{"formula": "Al3GaInAs5", "sg": "R3m, No. 160", "xc": "PET-MAD-S 1.6 (machine-learned potential)", "elastic constant C44 [GPa]": 32.25, "isotropic Poisson ratio (VRH)": 0.262, "empirically predicted hardness HV [GPa]": 5.492, "longitudinal wave velocity of the polycrystalline aggregate [km s⁻¹]": 5.044, "polycrystalline transverse sound velocity [km s⁻¹]": 2.863, "elastic-constant Debye temperature TD [K]": 328.8}
{"formula": "AlAsO4", "sg": "P3121", "case": "on the lattice of AlPO4", "xc": "LAK", "remark": "doubtful", "mh* (harmonic average over directions) [m_0]": 4.285}
{"formula": "GeSb2S4", "sg": "R3m, No. 160", "case": "at p = 3 GPa", "xc": "rVV10", "lowest ω_opt(Γ) (< 0 if imaginary) [cm^-1]": 51.54}
{"formula": "CuBa2HgO4", "sg": "P4/mmm, No. 123", "lab value": "a = 3.875, c = 9.513 Å (tetragonal, oxygen-rich, O4+delta)", "xc": "LDA", "length of lattice vector a [Å]": 3.802, "c-axis lattice parameter [Å]": 9.417, "D_calc [g/cm3]": 7.352, "average nearest-neighbor distance [Å]": 2.112, "smallest first-neighbour distance of oxygen [Å]": 1.901}
{"formula": "GaInCu2O4", "sg": "P-3m1, No. 164", "xc": "HSE06", "theoretical minimum direct band gap [eV]": 2.772}
{"formula": "GeHf2O6", "sg": "C222, No. 21", "case": "at p = 0.5 GPa", "xc": "PBEsol", "average volume per atom [Å^3/atom]": 22}
{"formula": "In2GaAlSb4", "sg": "P-42m", "xc": "PBE", "remark": "without LO-TO splitting", "ω_max(Γ) [cm^-1]": 283}
{"formula": "β-Si3N4", "case": "at p = 3 GPa", "xc": "r²SCAN", "mh* (harmonic average over directions) [m_0]": 1.009}
{"formula": "Tl3SbTe3", "sg": "R3m, No. 160", "xc": "PBEsol", "remark": "without LO-TO splitting", "ω_max(Γ) [cm^-1]": 154}
{"formula": "Zr3HfS8", "sg": "R-3m, No. 166", "xc": "SevenNet-0 (machine-learned potential)", "remark": "without LO-TO splitting", "ω_max(Γ) [cm^-1]": 270}
{"formula": "Mo4S4Se3Te", "sg": "Pm, No. 6", "xc": "GW (G0W0 from PBE)", "theoretical bandgap energy [eV]": 1.1}
{"formula": "Ru3Re", "sg": "P63/mmc, No. 194", "case": "+2.25% (10-10) biaxial strain", "xc": "PET-OMAD-S (machine-learned potential)", "energy difference ΔE with respect to the unstrained lattice [meV atom⁻¹]": 25.55, "half-trace of the in-plane stress tensor (compression negative) [GPa]": 12.75}
{"formula": "Cu4TlSe3", "sg": "P4/mmm, No. 123", "case": "uniaxial strain ε = -2% along [001]", "xc": "LDA", "DOS near EF (about ±0.2 eV) [states/eV per atom]": 0.333, "energy difference ΔE with respect to the unstrained lattice [meV atom⁻¹]": 1.076, "σ (uniaxial, tension positive) [GPa]": -0.751}
{"formula": "CsMn2P2", "sg": "I4/mmm", "case": "spins alternating (110) planes", "lab value": "CsMn2P2 (I4/mmm): ordered moment 2.94 μB (for Mn, 3.5 K, neutron powder diffraction)", "xc": "r²SCAN", "DOS near EF (about ±0.4 eV) [states/eV per atom]": 0.580, "max. atomic spin moment ms [μ_B]": 2.663}
{"formula": "Bi3Sb", "sg": "Pm, No. 6", "case": "uniaxial strain ε = +0.75% along [001]", "xc": "PBE+D3", "average volume per atom [Å^3/atom]": 35}
{"formula": "GaNi2Nd4Er", "sg": "I4/mcm, No. 140", "xc": "PBE", "E_form [eV per atom]": -0.3}